CrW$_2$NbP$_2$ in #99
functional: DFT-PBE
B$_0$: 185 GPa

In$_2$CTe in #160
functional: PET-OMAD-S+D3(BJ) (machine-learned potential)
B$_0$: 62 GPa

SnGe in F-43m
functional: PET-OMat-S (machine-learned potential)
B$_0$: 43 GPa

rock-salt NbC in Fm-3m
functional: PET-MAD-S 1.6 (machine-learned potential)
B$_0$: 213 GPa
observed: bulk modulus = 300 GPa (room-temperature experiment of Brown et al. 1966)

Cd$_3$BaO$_4$ in #221
functional: MACE-MPA-0 (machine-learned potential)
B$_0$: 109 GPa

Mg$_2$RbCsCl$_6$ in #187
functional: DFT-PBE
B$_0$: 14 GPa

TiTaO4 in Pmn21
functional: SevenNet-l3i5 (machine-learned potential)
B$_0$: 163 GPa

SnSi in #216
functional: SCAN
B$_0$: 64 GPa

EuGdO$_2$ in #160
functional: MACE-MPA-0 (machine-learned potential)
B$_0$: 75 GPa

YbMg$_2$SbBi in #156
functional: DFT-PBE
B$_0$: 39 GPa

ilmenite-type lithium tantalate
functional: DFT-PBEsol
B$_0$: 90 GPa
observed: LiTaO3 (trigonal, R3c): bulk modulus = 126.36 GPa (298 K, Hill average of measured adiabatic single-crystal elastic constants)

AlGa$_2$As$_3$ in #6
functional: PET-OMat-S (machine-learned potential)
B$_0$: 62 GPa

PbSnSe$_2$ in #123
functional: DFT-PBE
B$_0$: 48 GPa

TaSiC$_2$ in #186
functional: SevenNet-l3i5 (machine-learned potential)
B$_0$: 183 GPa

GaInS$_3$ in #161
functional: DFT-PBEsol
B$_0$: 87 GPa

Hf2ZrS3Se3 in Cm
functional: PET-OMAD-S+D3(BJ) (machine-learned potential)
B$_0$: 45 GPa